tetragonal Pb₂CuTeO₆ in No. 87, under biaxial strain of +1% in the (001) plane by SevenNet-l3i5 (machine-learned potential) → volume per atom 13.3 Å³/atom
sulvanite copper niobium sulfide in No. 215 by r2SCAN → volume per atom 20.6 Å³/atom; vs measured: volume 20.80 Å³/atom (294 K, diffraction)
trigonal Ag₂Al₃ in No. 164, uniaxially strained by -4.5% along [0001] by EAM (force field) → volume per atom 19.1 Å³/atom
SiC in P3m1 by r2SCAN+rVV10 → volume per atom 10.9 Å³/atom; vs measured: SiC (24-layer polytype, R3m): volume 10.37 Å³/atom (diffraction)
wurtzite boron arsenide in No. 186 by PET-OMat-S (machine-learned potential) → volume per atom 14.0 Å³/atom; vs measured: BAs (F-43m): volume 13.63 Å³/atom (diffraction)
Sr2TiSnO6 in I4/m by PBEsol → volume per atom 12.5 Å³/atom
monoclinic ordered Si₀.₅Ge₂.₅N₄ in No. 6, under biaxial strain of +0.8% in the (001) plane by PBE → volume per atom 12.6 Å³/atom
Cu2GaAlTe4 in I-4, +1.2% uniaxial strain along [100] by PBE → volume per atom 28.3 Å³/atom
orthorhombic Pd₂Ge in No. 62 by MACE-MPA-0 (machine-learned potential) → volume per atom 15.5 Å³/atom
tetragonal ordered Mg₀.₅Hg₀.₅Cl₂ in No. 115, at 1 GPa by PBE+D3(BJ) → volume per atom 24.0 Å³/atom
tetradymite-type Sb₂SeTe₂, under biaxial strain of +3% in the (0001) plane by MACE-MPA-0+D3(BJ) (machine-learned potential) → volume per atom 30.2 Å³/atom; vs measured: unstrained Sb2SeTe2 (R-3m): volume 30.32 Å³/atom (302 K, diffraction)
magnesium metagermanate ilmenite, uniaxially strained by +0.75% along [112̄0] by PET-MAD-S 1.6 (machine-learned potential) → volume per atom 9.7 Å³/atom; vs measured: unstrained MgGeO3 (R-3): volume 9.67 Å³/atom (diffraction)
tetragonal Mg₂SnTiO₆ in No. 123, at 3 GPa by PET-OMat-S (machine-learned potential) → volume per atom 12.0 Å³/atom
hexagonal MoP (molybdenum phosphide) in No. 187, uniaxially strained by -0.8% along [0001] by SevenNet-0 (machine-learned potential) → volume per atom 14.6 Å³/atom; vs measured: unstrained MoP (P-6m2): volume 14.35 Å³/atom (diffraction)
KHgSb in P63/mmc by PBE → volume per atom 36.4 Å³/atom
trigonal ordered Ga₀.₅Al₀.₅N in No. 156, under biaxial strain of +0.75% in the (112̄0) plane by r2SCAN → volume per atom 11.0 Å³/atom